Computed values

thortveitite (Sc2Si2O7) in C2/m (at 5 GPa) was studied in HSE06, where its unit cell dimension a equals 6.455 Å, its length of lattice vector b equals 8.421 Å, its cell parameter along the c axis equals 4.650 Å, its calculated density equals 3.473 g/cc, its average nearest-neighbour interatomic distance equals 1.698 Å and its shortest Si–neighbor distance in the first coordination shell equals 1.603 Å. In the lab, Sc2Si2O7 (C2/m) shows a = 6.505, b = 8.501, c = 4.68 Å (295 K, powder X-ray diffraction, on the paper's own axes). In the lab, Sc2Si2O7 (thortveitite, C2/m) at ambient pressure shows a density of 3.3 g/cm³.